Calculated properties

tetragonal ZnNaN [I4/mmm] / r²SCAN / atomic volume 17.0 Å3/atom
monoclinic ZnNa<sub>2</sub>GeS<sub>4</sub> [Pc] / r²SCAN+rVV10 / atomic volume 21.9 Å3/atom
rhombohedral Co<sub>2</sub>LiSb<sub>3</sub>As<sub>3</sub> [R-3] / GGA-PBE / atomic volume 19.1 Å3/atom
tetragonal Cu<sub>4</sub>BaKO<sub>4</sub> [I-4m2] / GGA-PBEsol / atomic volume 16.0 Å3/atom
orthorhombic Fe<sub>2</sub>NiO<sub>4</sub> [Pmma] / r²SCAN+U / atomic volume 10.6 Å3/atom
Ca2Bi2TeCl5 [R3m] / r²SCAN+rVV10 / atomic volume 30.1 Å3/atom
cubic TeBr<sub>4</sub> [I-43m] / r²SCAN+D4 / atomic volume 35.2 Å3/atom
tetragonal TlNa<sub>5</sub>S<sub>4</sub> [I-42d] / r²SCAN / atomic volume 26.8 Å3/atom
orthorhombic VS [Cmcm] / r²SCAN+D4 / atomic volume 15.5 Å3/atom; vs experiment: VS (P63/mmc): volume 14.21 Å³/atom (diffraction)
ScFe2Ge2 [I4/mmm] / GGA-PBE / atomic volume 15.3 Å3/atom
triclinic K<sub>3</sub>HTeO<sub>5</sub> [P1] / r²SCAN+rVV10 / atomic volume 16.2 Å3/atom
orthorhombic IrFeCl<sub>6</sub> [Fdd2] / r²SCAN+U+rVV10 / atomic volume 22.4 Å3/atom